Calculated properties

Calculations on Pb2CdSnSe4 in R3m (+0.8% uniaxial strain along [0001]) with PBEsol yield an energy relative to the unstrained cell of 0.254 meV/atom and a uniaxial stress, positive in tension of 0.389 GPa.
With rVV10, we obtain for ZrP₂O₆F₂ in P3̄m1 ((0001) in-plane biaxial strain of +3%, no out-of-plane cell relaxation) a lowest optical phonon at the zone centre (negative if imaginary) of 71.07 cm⁻¹.
Calculations on TiPt₄Al in Cmmm (keeping the TiCu₄Al lattice) with EAM (force field) (remark: without LO-TO splitting) yield a highest zone-center phonon frequency of 307 cm⁻¹.
With HSE06, we obtain for Li₇TaO₆ in R3 (under biaxial strain of -1.2% in the (0001) plane) a theoretical smallest direct gap of 5.991 eV.
Calculations on InGa2BP3Sb in Amm2 with HSE06 yield a mean distance from Ga to its 4 nearest neighbours of 2.432 Å.
Calculations on Sc₂NbVO₇ in Cm with r2SCAN yield a theoretical band gap of 1.18 eV.
Calculations on Ti₃CuN₂ in P6₃/mmc (keeping the Ti₃ZnN₂ lattice) with PBEsol yield a theoretical band gap of 0.00 eV.
Calculations on barium peroxide in C2/m with PET-OMAD-S+D3(BJ) (machine-learned potential) yield a volume of 15.8 Å³ per atom. Experiment gives BaO2 (I4/mmm) a volume of 16.33 Å³/atom (diffraction).